DFT results

formula; space group; system; theory; remark; net magnetic moment [μB/atom]; lab value
Fe; I4/mmm; -1% isotropic strain within the (001) plane; SCAN; -; 0.00; Fe (bct, I4/mmm): saturation moment per atom = 2.2 μB (40 K, 0.8 nm film on MgO(001), Au capped, polarised neutron reflection)
HfVO4; Cmmm; +1.6% uniaxial strain along [100]; PBE+U; -; 0.17; -
Mn₂Ti Laves phase; -; -; WC; doubtful; 0.00; -
Nb₂O₈RuTi; P2/m; -; PBE; -; 0.04; -
NbO₄Ru; Cmmm; -; vdW-DF-C09; -; 0.14; -
HfVGeO6; P3m1; at 10 GPa; PBE; -; 0.11; -
Co2Ni5; Immm; +2% uniaxial strain along [100]; WC; -; 0.92; -
CoFePt₂; R3m; -; PBEsol; -; 1.27; -
ScBiFe2O6; R3; spins ferromagnetic; HSE06; -; 1.00; -
BaF₄MnO; Fdd2; -; r2SCAN; -; 0.43; -
FeRu; Pm-3m; +1% isotropic strain within the (001) plane; r2SCAN; -; 0.00; -
layered Li₂MnO₃; -; -; LDA+U; -; 0.00; -
GeO₄V; Cmmm; -; MS2; -; 0.17; -
MnRh₂Sn; Fm-3m; constrained to the MnRh₂Ge lattice; RPBE; -; 1.15; unstrained MnRh2Sn (L21, Fm-3m): saturation moment per atom = 0.775 μB (spontaneous magnetisation at 4.2 or 5 K)
ZrCoH3; Cmcm; -; revPBE; -; 0.15; -
CaMn2As2; P-3m1; -1% biaxial strain in the (0001) plane; PBE; -; 0.00; -
antiperovskite CCo₃Sn; -; (001) biaxial strain, ε_∥ = +2.4%, ε_⊥ = 0; r2SCAN; -; 0.61; -
Cu₂FeO₃Rb; Pnma; -; PBE+U; -; 0.47; -
FeCoNi2; R-3m; -1.5% biaxial strain in the (0001) plane; AM05; -; 1.32; -
HgMn₄Pb; P-6m2; +2.4% isotropic strain within the (10-10) plane; WC; -; 0.04; -
hexagonal GaMnPt; P6₃/mmc; opposite spins on successive (10-10) layers; PBE; -; 0.00; GaMnPt (Ni2In type, P63/mmc): saturation moment per atom = 1.05 μB (powder, magnetometry)
Ru₃Si₃VZr₂; Amm2; -; PBE; -; 0.14; -
Cl₃P₃Sb₂V₂; Pmm2; under 2 GPa pressure; PBEsol; -; 0.36; -
stannite-type Cu₂MnS₄Sn; -; +1.5% isotropic strain within the (100) plane; PBEsol; -; 0.61; unstrained Cu2MnS4Sn (I-42m): saturation moment per atom = 0.5875 μB (in a saturating field, 1.4 K, vibrating-sample magnetometry)
Fe₂GaMg₃; Fd-3m; -; PBE; -; 0.73; -
O₈ReSb₂Ta; I-4; -; PBE; doubtful; 0.06; -
BFeNi; Fmmm; [001] axis strained uniaxially by -1.5%; LDA (VWN); -; 0.42; -
Co₂NiPt₃; P-3m1; -; TPSS; -; 0.97; -
AlFeN₂O₈; C2; -; PBEsol; -; 0.42; -
Co₂Ru; P-3m1; constrained to the FeCo₂ lattice; PBE; -; 0.77; -
TlFeSe2O8; P321; -; r2SCAN; -; 0.42; -
Cu₂InTm; Fm-3m; -; PBE+U; -; 0.38; -